Simulation summary

We ran PET-OMAD-S (machine-learned potential) on tetragonal TiTaNbCo9 [No. 99] and found that its volume is 11.3 Å³/atom.

We ran vdW-DF-cx on trigonal SbGaP2 [No. 156] and found that its density of states within about 0.2 eV of the Fermi level is 0.368 states/eV per atom.

We ran GGA-PBEsol on tetragonal Pb2HfTiO6 [No. 99] and found that its lattice constant a is 5.630 Å, its lattice constant c is 4.188 Å, its density is 9.215 g/cm³, its mean distance to the nearest neighbour is 2.045 Å, its shortest distance from Hf to its first shell of neighbours is 1.988 Å and its longest distance from Hf to its first shell of neighbours is 2.200 Å.

We ran r²SCAN on a two-dimensional crystal of In6Se5S (biaxially strained in plane by +1%) and found that its electron affinity is 4.39 eV.

When orthorhombic Hf3ZrTiN5 [No. 44] ((001)-plane biaxial strain: +0.75%) is calculated with GGA-PBE, the volume is 11.5 Å³/atom.

We ran r²SCAN on Mo2Ti3N5 [I4/mmm] and found that its density of states within about 0.2 eV of the Fermi level is 0.502 states/eV per atom.

We ran GGA-PBEsol on trigonal ordered W0.5Mo0.5N [No. 156] (biaxially strained by -1.5% in the (10-10) plane, cell otherwise fixed) and found that its mean distance to the nearest neighbour is 2.124 Å, its shortest distance from W to its first shell of neighbours is 2.104 Å and its longest distance from W to its first shell of neighbours is 2.202 Å.

When cubic PbMn3V4O12 [No. 204] is calculated with PW91, the density of states within about 0.4 eV of the Fermi level is 0.417 states/eV per atom, the spin polarisation near the Fermi level is 86.98 % and the largest spin moment on one atom is 3.838 μB.

We ran DFT-LDA on tetragonal hafnium silicate [No. 119] ((001)-plane biaxial strain: -1.5%) (remark: without LO-TO splitting) and found that its highest zone-center phonon frequency is 853 cm-1. In the lab, unstrained HfSiO4 (I41/amd) shows a highest zone-centre phonon of 1018 cm⁻¹ (Raman spectroscopy).

When monoclinic WPtS2Se2 [No. 12] (under 3 GPa) is calculated with rVV10, the density of states within about 0.2 eV of the Fermi level is 0.484 states/eV per atom.

We ran DFT-LDA on tetragonal ordered Ga0.5Al0.5P [No. 115] (under uniaxial strain of +1.5% in the [001] direction) and found that its volume is 20.2 Å³/atom.

We ran PBE+U on hexagonal CsK2Cr2F9 [No. 190] and found that its net magnetic moment is 0.00 μB/atom.